formula & symmetry & system & measured & functional & remark & result \\
\hline
monoclinic Nb$_{3}$W$_{2}$ & C2/m & - & - & BEEF-vdW & - & D(E) averaged from about 0.2 eV below to about 0.2 eV above E$_{F}$ 0.832 states/eV per atom \\
Cs2Cu2HfTe4 & C222 & - & - & MACE-MPA-0 (machine-learned potential) & - & formation energy -0.70 eV atom⁻¹ \\
Ag5SbS4 & C2/m & - & - & PET-MAD-S 1.6 (machine-learned potential) & - & Hill-averaged shear modulus G$_{H}$ 13.84 GPa; E$_{VRH}$ 38.81 GPa; polycrystalline Poisson's ratio ν (Hill average) 0.402; polycrystalline longitudinal elastic wave velocity v$_{l}$ 3.608 km/s; v$_{t}$ (polycrystal) 1.462 km/s; Debye temperature from elastic constants 180.8 K \\
MoAl5 & R-3c & - & - & EAM (force field) & - & relative energy vs. the P321 polymorph 0.00 meV per atom \\
C14H10As4 & P-1 & - & - & r2SCAN+D3(BJ) & - & directional harmonic mean hole mass ⟨1/m$_{h}$*⟩⁻¹ 0.754 m_e \\
tetragonal Fe$_{3}$Mn$_{2}$Pt$_{5}$ & P4/mmm & at the lattice parameters of Mn$_{2}$Fe$_{3}$Ni$_{5}$ & - & PBEsol & doubtful & elastic modulus C$_{13}$ 339.9 GPa; elastic modulus C$_{33}$ 722.3 GPa; elastic modulus C$_{44}$ 326.8 GPa; largest local spin magnetic moment μ$_{spin}$ 1.810 μB; polycrystalline Poisson's ratio ν (Hill average) 0.271; polycrystalline longitudinal elastic wave velocity v$_{l}$ 6.811 km/s \\
rhombohedral Ru$_{7}$V$_{6}$ & R$\bar{3}$m & -0.75% axial strain in the [0001] direction & - & r²SCAN & - & length of lattice vector a 4.776 Å; unit-cell parameter c 26.44 Å; crystallographic density D$_{x}$ 9.664 g/cm³; average nearest-neighbor distance ⟨d$_{NN}$⟩ 2.491 Å; minimum first-shell distance around Ru 2.374 Å; distance from Ru to its farthest first-shell neighbor 3.005 Å \\
triclinic C$_{28}$H$_{24}$N$_{2}$O$_{4}$S$_{4}$ & P$\bar{1}$ & pressure: 0.5 GPa & - & r2SCAN+D3(BJ) & - & electron band mass 2.00 m_e \\
C6H14N4O4Te2 & P-1 & at 2 GPa & - & rVV10 & - & volume 10.0 Å3/atom \\
orthorhombic ordered MgSb$_{0.5}$As$_{1.5}$ & Cmc2$_{1}$ & pressure: 0.5 GPa & - & PBEsol & - & volume 27.2 Å3/atom \\
NaNbS2 & P-6m2 & -2% biaxial strain in the (0001) plane & unstrained NaNbS2 (P63/mmc): volume 17.81 Å³/atom (diffraction) & PET-OMat-S (machine-learned potential) & - & volume 17.7 Å3/atom \\
stibnite (diantimony trisulfide) & - & +1.5% (100) biaxial strain, out-of-plane dimension fixed & unstrained Sb2S3 (Pnma): smallest direct gap 1.72 eV (single crystal, direct, optical absorption) & PBEsol+D3(BJ) & - & calculated E$_{g}$^dir 1.256 eV \\
orthorhombic Hg$_{2}$Te$_{3}$Zn & Immm & - & - & HSE06 & - & calculated E$_{gap}$ 0.00 eV \\
CH2ClI & Pna21 & +1% biaxial strain in the (001) plane, other dimensions held & - & rVV10 & - & calculated E$_{g}$^dir 3.147 eV \\
orthorhombic Ge$_{3}$Pd$_{2}$Pt$_{4}$ & Amm2 & +2% axial strain in the [010] direction & - & PBEsol & - & D(E) averaged from about 0.2 eV below to about 0.2 eV above E$_{F}$ 0.223 states/eV per atom; E$_{strained}$ − E$_{unstrained}$ 1.503 meV per atom; uniaxial stress (tension positive) 1.545 GPa \\
orthorhombic Ga$_{2}$Ir$_{2}$NiSiTi$_{3}$ & Amm2 & - & - & LDA & - & calculated E$_{gap}$ 0.00 eV \\
orthorhombic ordered Mg$_{0.4}$Cd$_{0.4}$Zn$_{0.2}$Te & Imm2 & - & - & PET-OMat-S (machine-learned potential) & - & wavenumber of the lowest-lying optical phonon at the Brillouin zone centre (negative if imaginary) 29.22 cm⁻¹ \\
triclinic C$_{9}$H$_{11}$ClN$_{2}$O & P$\bar{1}$ & pressure: 1.5 GPa & - & HSE06+D3 & - & calculated E$_{g}$^dir 3.631 eV \\
hexagonal GeTi & P6$_{3}$/mmc & - & - & r²SCAN & without LO-TO splitting & highest-frequency Γ mode without LO–TO splitting 326 cm⁻¹ \\
monoclinic Al$_{2}$As$_{3}$B$_{4}$PSb$_{2}$ & Cm & +3% strain along the [010] axis, no transverse cell relaxation & - & HSE06 & - & electron band mass 0.17 m_e \\
KNaPH & P3m1 & +1.5% uniaxial strain along [11-20] & - & HSE06 & - & calculated E$_{gap}$ 1.79 eV \\
orthorhombic F$_{8}$NbSc & Amm2 & - & - & N12 & - & mean electronic dielectric constant ε$_{∞}$ 2.735; n$_{avg}$ (long-wavelength limit, mean over directions) 1.654 \\
PdAg2Sn4 & C2/m & - & - & PET-OMat-S (machine-learned potential) & - & formation energy -0.15 eV atom⁻¹ \\
tetragonal Au$_{3}$Mg & I4/mmm & +2% axial strain in the [001] direction & unstrained Au3Mg (Cmcm): volume 16.92 Å³/atom (diffraction) & EAM (force field) & - & volume 17.6 Å3/atom \\